CH$_2$N$_2$ in Fdd2; r2SCAN meta-GGA (remark: without LO-TO splitting); top zone-centre optical mode 3440 cm^-1
thallium silver cadmium selenide (TlAg$_5$CdSe$_4$) in Cm; r²SCAN+rVV10 (remark: without LO-TO splitting); top zone-centre optical mode 208 cm^-1
cubic zinc dicyanide in P$\bar{4}$3m; r2SCAN meta-GGA (remark: without LO-TO splitting); top zone-centre optical mode 2285 cm^-1; vs measured: Zn(CN)2 (cubic, doubly interpenetrating diamondoid, Pn-3m): highest zone-centre phonon = 2218 cm⁻¹ (powder, infrared spectroscopy)
Cu2ZrSI4 in I4/m; r²SCAN+rVV10 (remark: without LO-TO splitting); top zone-centre optical mode 222 cm^-1
zirconium tin sulfide (ZrSn$_2$S$_6$) in C2/m; r2SCAN meta-GGA (remark: without LO-TO splitting); top zone-centre optical mode 339 cm^-1
LaB2N3 in P63/mcm; r2SCAN meta-GGA (remark: without LO-TO splitting); top zone-centre optical mode 1164 cm^-1
matteuccite (NaHSO$_4$·H$_2$O); r2SCAN meta-GGA (remark: without LO-TO splitting); top zone-centre optical mode 3612 cm^-1
Bi2 Mg1 O6 Te1 in R$\bar{3}$; r2SCAN meta-GGA (remark: without LO-TO splitting); top zone-centre optical mode 588 cm^-1
lutetium silver telluride (LuAgTe$_2$) in P3m1; r²SCAN+rVV10 (remark: without LO-TO splitting); top zone-centre optical mode 165 cm^-1
B1 C2 K3 N2 in Imm2; r²SCAN+rVV10 (remark: without LO-TO splitting); top zone-centre optical mode 1906 cm^-1
strontium cerium tantalum nitride (Sr$_2$CeTa$_2$N$_6$) in I4/mmm; r2SCAN meta-GGA (remark: without LO-TO splitting); top zone-centre optical mode 850 cm^-1
lithium thallium oxide (LiTlO$_2$) in R$\bar{3}$m; r2SCAN meta-GGA (remark: without LO-TO splitting); top zone-centre optical mode 445 cm^-1
zirconium chloride in Cmmm; r²SCAN+rVV10 (remark: without LO-TO splitting); top zone-centre optical mode 373 cm^-1
Cs2RbInF6 in Fm-3m; r2SCAN meta-GGA (remark: without LO-TO splitting); top zone-centre optical mode 507 cm^-1
MoTeO6 in Pc; r2SCAN meta-GGA (remark: without LO-TO splitting); top zone-centre optical mode 1022 cm^-1
LiAlTe2 in I-42d; r²SCAN+rVV10 (remark: without LO-TO splitting); top zone-centre optical mode 343 cm^-1
B1 F5 Mg1 in Cmc2$_1$; r²SCAN+rVV10 (remark: without LO-TO splitting); top zone-centre optical mode 1081 cm^-1
lead scandium antimonate in R3; r2SCAN meta-GGA (remark: without LO-TO splitting); top zone-centre optical mode 765 cm^-1
scandium oxide chloride in Pmmn; r²SCAN+rVV10 (remark: without LO-TO splitting); top zone-centre optical mode 593 cm^-1
rubidium potassium tungsten oxide (RbKWO$_4$) in C2/m; r2SCAN meta-GGA (remark: without LO-TO splitting); top zone-centre optical mode 940 cm^-1
silver telluride (Ag$_2$Te$_3$) in C2; r²SCAN+rVV10 (remark: without LO-TO splitting); top zone-centre optical mode 161 cm^-1
BiTaO4 in Pnna; r2SCAN meta-GGA (remark: without LO-TO splitting); top zone-centre optical mode 902 cm^-1
lithium radium fluoride (LiRaF$_3$) in Pm$\bar{3}$m; r2SCAN meta-GGA (remark: without LO-TO splitting); top zone-centre optical mode 340 cm^-1
lutetium titanium niobium oxide (LuTiNbO$_6$) in P3; r2SCAN meta-GGA (remark: without LO-TO splitting); top zone-centre optical mode 755 cm^-1